Calculated properties

Q: What does r²SCAN give for HfVCd in I4mm?
A: The calculated band gap is 0.00 eV.

Task: estimate the HSE06+D3(BJ)-ATM result for luzonite Ga$_{0.75}$Al$_{0.25}$As (+2.4% equibiaxial strain in (001)).
Answer: calculated band gap 1.26 eV
When Ga0.75Al0.25As (alloy, F-43m) is measured, the band gap is 1.81 eV (film, 300 K, direct, reflectivity).

Task: estimate the HSE06@PBE result for GeSi$_2$O$_6$ in C2.
Answer: calculated band gap 6.49 eV

Q: What does r²SCAN give for PbHfO$_3$ (lead hafnate) in R3m (+2% equibiaxial strain in (0001))?
A: The calculated band gap is 3.40 eV.
Measurements on unstrained PbHfO3 (perovskite, Pbam) find a band gap of 3.4 eV (optical measurement).